formula, space group, case, measured, theory, remark, volume per atom [Å³ per atom]
Tl2SnCl6, Fm-3m, -2.4% biaxial strain in the (001) plane, unstrained Tl2SnCl6 (Fm-3m): volume = 27.53 Å³/atom (diffraction), DFT-LDA, -, 23.6
L21 Co2MnGa, -, at 4 GPa, -, DFT (PBE), -, 11.5
orthorhombic In2GaAlN4, Ama2, -, -, DFT (PBEsol), doubtful: it relaxed to a cell whose proportions differ from the given one's by over 8%, 13.1
tetragonal HfZrNiSi2, I-4m2, -, -, SevenNet-l3i5 (machine-learned potential), -, 16.9
trigonal TaNb2C3, P-3m1, +3.6% uniaxial strain along [0001], -, DFT (PBE), -, 11.5
hexagonal Ti4InAlN2, P-6m2, -, -, DFT (PBEsol), -, 13.5
monoclinic Sn3SiO8, C2/m, -, -, PET-OMAD-S (machine-learned potential), -, 11.0
trigonal BiTaC2, P3m1, -, -, PBE+D3(BJ), -, 17.4
orthorhombic ScInAlN3, Imm2, -1% uniaxial strain along [100], -, PET-OMat-S+D3(BJ) (machine-learned potential), -, 10.7
rhombohedral Au2BiCl, R3m, -, -, DFT (PBE), -, 29.1
monoclinic RuNi2Cu2, C2/m, -, -, DFT (PBEsol), -, 11.5
monoclinic BiSbSTe2, Cm, +0.8% biaxial strain in the (100) plane, -, PBE+D3(BJ), -, 29.9